First-principles data

## monoclinic Na2CaSiSTe3 (space group Cm)
DFT-PBEsol results
transverse sound velocity v_t of the polycrystalline aggregate: 1.385 km/s
θ_D from elastic constants: 153.9 K

## orthorhombic scandium gallium indium nitride Sc2Ga2InN5 (space group Immm)
SevenNet-0 (machine-learned potential) results
G_Hill: 96.29 GPa
Young's modulus E in the Hill approximation: 247.6 GPa
max. Γ phonon freq. (computed cell): 603.1 1/cm
Poisson's ratio (Voigt–Reuss–Hill average): 0.286
polycrystalline longitudinal elastic wave velocity v_l: 7.231 km/s
transverse sound velocity v_t of the polycrystalline aggregate: 3.961 km/s

## tetragonal lanthanum lead oxide La6Pb3O2 (space group I4/mmm)
r2SCAN+rVV10 results
ΔH_f: -1.66 eV atom⁻¹

## tetragonal potassium aluminum sulfide KAlS2 (space group I-4m2)
DFT-PBEsol results
θ_D from elastic constants: 367.2 K

## cubic intermetallic Mg2ScPd (space group F-43m)
vdW-DF3-opt1 results
ΔH_f: -0.41 eV atom⁻¹

## tetragonal MnSi2 (manganese disilicide) (space group P4/mmm)
DFT-r2SCAN results
ΔH_f: -0.20 eV atom⁻¹

## wurtzite ZnO (space group P63mc)
r2SCAN+rVV10 results
mean atomic volume: 11.7 A^3/atom
experimental value: volume = 11.90 Å³/atom (293 K, diffraction)

## tetragonal Cu2SrBa3O4Se2 (space group I4mm)
SevenNet-0 (machine-learned potential) results
G_Hill: 28.50 GPa
Young's modulus E in the Hill approximation: 73.34 GPa
max. Γ phonon freq. (computed cell): 405.4 1/cm
ΔH_mix relative to Ba2CuO2Se (P4/mmm) and Sr2CuO2Se (P4/mmm): 5.889 meV per atom
Poisson's ratio (Voigt–Reuss–Hill average): 0.287
polycrystalline longitudinal elastic wave velocity v_l: 4.061 km/s

## monoclinic SnBiTlHgBr4 (space group Cm)
SG4 results
remark: doubtful: it relaxed to a cell whose proportions differ from the given one's by over 8%
mean atomic volume: 35.7 A^3/atom

## Hf2ZrTaN4 (space group P3m1)
DFT-PBEsol results
remark: without LO-TO splitting
ω_max(Γ): 667 1/cm

## triclinic Au2SbAsS4 (space group P1), -3% (010) biaxial strain
DFT-r2SCAN results
ε_s: 21.0

## orthorhombic intermetallic TaPtAl (space group Imma)
DFT-r2SCAN results
N(E) within ~0.2 eV of E_F: 0.518 states/eV per atom